Simulation summary

1. trigonal Hf₆N₂O (P-31m): r²SCAN a-axis lattice constant 5.576 angstrom, c-axis lattice parameter 5.108 angstrom
2. Cs4SrSn3Se9 (R3): r²SCAN a-axis lattice constant 14.76 angstrom, c-axis lattice parameter 9.815 angstrom; vs expt.: a = 14.528, c = 9.685 Å (293 K, diffraction)
3. tetragonal HfNi₁₂Al₃ (P4/mmm), silver dopant on a nickel site (Ag_{Ni}) (site 3 of 5), 2.08% Ag substitution: PBEsol a-axis lattice constant 3.593 angstrom, c-axis lattice parameter 14.12 angstrom, average distance from the dopant site to its 12 nearest neighbors 2.577 angstrom, ΔV/V (per-atom volumes) 0.916 %
4. ScIn3GaN5 (R3m): HSE06 a-axis lattice constant 3.443 angstrom, c-axis lattice parameter 42.14 angstrom, ρ_calc 6.094 g/cm3, average nearest-neighbor distance 2.071 angstrom, smallest interatomic separation 1.927 angstrom